| Compound | Space group | Case | Theory | Remark | Result | lab value |
|---|---|---|---|---|---|---|
| orthorhombic VTlCs$_4$P$_4$ | I222 | - | SevenNet-0 (machine-learned potential) | - | lowest optical phonon at the zone centre (negative if imaginary) 26.55 cm⁻¹ | - |
| monoclinic Ta$_2$LuYO$_8$ | C2 | - | DFT (PBEsol) | doubtful | mean electron mass 1.43 m_e | - |
| tetragonal Pd$_2$CoFe$_2$ | I4mm | - | WC | doubtful: it includes the strain energy of another functional's geometry | energy of formation -0.02 eV/atom | - |
| pyrite-type CdSe2 | Pa-3 | - | DFT (PBEsol) | doubtful | mean electronic relative permittivity 12.14; long-wavelength refractive index (mean over directions) 3.484 | - |
| trigonal TiPBr | P3m1 | (0001)-plane biaxial strain: -1.5%, cell clamped out of plane | MACE-MPA-0+D3(BJ) (machine-learned potential) | - | energy relative to the unstrained cell 2.984 meV/atom; mean in-plane stress, positive in tension -1.468 GPa | - |
| cubic perovskite SrCsF$_3$ | - | - | DFT (PBE) | doubtful | hole mass (harmonic mean over directions) 4.591 m_e | - |
| trigonal SnSi$_5$ | P31m | - | DFT (PBE) | doubtful: the gap is so narrow that the bands may be inverted | hole mass (harmonic mean over directions) 0.207 m_e | - |
| tetragonal CrWSe$_6$ | P4/mmm | - | DFT (PBEsol) | - | volume 28.0 Å³/atom | - |
| B2 RhAl | Pm-3m | at 2.5 GPa | DFT-LDA | - | density of states within about 0.2 eV of the Fermi level 0.265 states/eV per atom; mean Fermi velocity 5.722 10⁵ m/s | - |
| scheelite-type TcKO$_4$ | - | - | MACE-MPA-0 (machine-learned potential) | - | lowest optical phonon at the zone centre (negative if imaginary) 78.32 cm⁻¹ | - |
| rhombohedral Co$_4$GeSi$_3$ | R3 | - | DFT (PBE) | - | lattice constant a 6.322 Å; lattice constant c 7.803 Å; density 7.241 g/cm³; mean distance to the nearest neighbour 2.332 Å; shortest distance from Si to its first shell of neighbours 2.319 Å; longest distance from Si to its first shell of neighbours 2.800 Å | - |
| monoclinic VMgAsO$_6$ | Cm | 3 GPa | optB88-vdW | - | hole mass (harmonic mean over directions) 1.933 m_e | - |
| TiSSe | - | freestanding sheet | PBEsol+SOC | doubtful | ionization energy 6.15 eV | - |
| TaSi2CGe2 | P3m1 | - | RPBE | doubtful: it includes the strain energy of another functional's geometry | energy of formation 0.37 eV/atom | - |
| orthorhombic MoHfP$_2$ | Imm2 | uniaxially strained by -0.8% along [001] | DFT (PBE) | - | lattice constant a 3.267 Å; lattice constant b 3.431 Å; lattice constant c 11.48 Å; density 8.678 g/cm³; mean distance to the nearest neighbour 2.505 Å; shortest distance from Hf to its first shell of neighbours 2.585 Å | - |
| monoclinic Nb$_2$TaN$_3$ | C2/m | 15 GPa | DFT (PBE) | - | density of states within about 0.4 eV of the Fermi level 0.373 states/eV per atom | - |
| Zr2W | Cmmm | - | WC | - | calculated band gap 0.00 eV | - |
| orthorhombic Zn$_2$CdMg$_2$S$_5$ | Imm2 | - | DFT (r2SCAN) | - | energy of formation -1.22 eV/atom | - |
| Bi2FeAlO6 | #123 | under 1.5 GPa | DFT (PBEsol) | - | lattice constant a 3.749 Å; lattice constant c 7.571 Å; density 9.311 g/cm³; mean distance to the nearest neighbour 2.031 Å; shortest distance from O to its first shell of neighbours 1.875 Å; longest distance from O to its first shell of neighbours 1.905 Å | - |
| L10 FeNi | P4/mmm | - | DFT (PBEsol) | - | density of states within about 0.2 eV of the Fermi level 0.621 states/eV per atom; mean Fermi velocity 4.495 10⁵ m/s; spin polarisation near the Fermi level -35.21 %; largest spin moment on one atom 2.564 μB | Fe0.5Ni0.5 (alloy, Fm-3m): ordered moment 2.54 μB (single crystal, for Fe, 300 K, disordered, neutron scattering) |
| tetragonal GaNa$_2$ | I4/mcm | - | MACE-MPA-0 (machine-learned potential) | without LO-TO splitting | top optical phonon 157 cm-1 | - |
| cubic SnNb$_3$ | Pm$\bar{3}$m | - | SCAN | doubtful | mean Fermi velocity 3.071 10⁵ m/s | - |
| hexagonal Ni$_4$YB | P6/mmm | uniaxially strained by -1.5% along [11$\bar{2}$0] | DFT (PBEsol) | - | density of states within about 0.4 eV of the Fermi level 0.552 states/eV per atom; energy relative to the unstrained cell 2.011 meV/atom; uniaxial stress, positive in tension -3.465 GPa | - |
| FeF3 | Pm-3m | +1.6% biaxial strain in the (001) plane, other dimensions held | PBE+U | - | net moment 1.25 μB/atom | - |
| trigonal Ga$_4$TeSe$_2$S | P3m1 | - | PBEsol+D3 | - | energy of formation -0.53 eV/atom | - |
| cinnabar-type HgTe | - | (0001)-plane biaxial strain: +2%, cell clamped out of plane | DFT (PBEsol) | without LO-TO splitting | top optical phonon 165 cm-1 | HgTe (zinc blende, F-43m): highest zone-centre phonon 116 cm⁻¹ (film, 1.5 K, resonant Raman scattering) |
| Sn2S3Se | - | sheet | DFT (r2SCAN) | - | lattice constant a 3.714 Å; lattice constant b 12.84 Å; mean distance to the nearest neighbour 2.591 Å; height between the outermost atoms 3.259 Å; shortest distance from Se to its first shell of neighbours 2.687 Å; longest distance from Se to its first shell of neighbours 2.705 Å | - |
| monoclinic Si$_3$Ge$_3$N$_8$ | Pm | (001) plane strained biaxially by -1.5% | DFT (PBE) | - | calculated smallest direct gap 3.675 eV | - |
| MgLa2O4 | I4/mmm | +1.6% uniaxial strain along [110] | DFT (PBE) | doubtful | hole mass (harmonic mean over directions) 1.780 m_e | - |
| monoclinic AlGa$_2$As$_3$ | Cm | Cm configuration, 50% heteroatomic pairs | DFT (PBEsol) | - | hole mass (harmonic mean over directions) 0.121 m_e | - |
| YSc2InN4 | I4/mmm | -3% uniaxial strain along [110] | DFT (PBE) | - | mean transverse strain 0.686 % | - |
| TiCoSi | P-62m | - | DFT-LDA | - | density of states within about 0.2 eV of the Fermi level 0.724 states/eV per atom | - |